Computed values

Crystal	Space group	Theory	Volume [Å³/atom]	lab value
monoclinic La4Mg7Ge6	No. 12	r²SCAN	23.9	volume 23.76 Å³/atom (296 K, diffraction)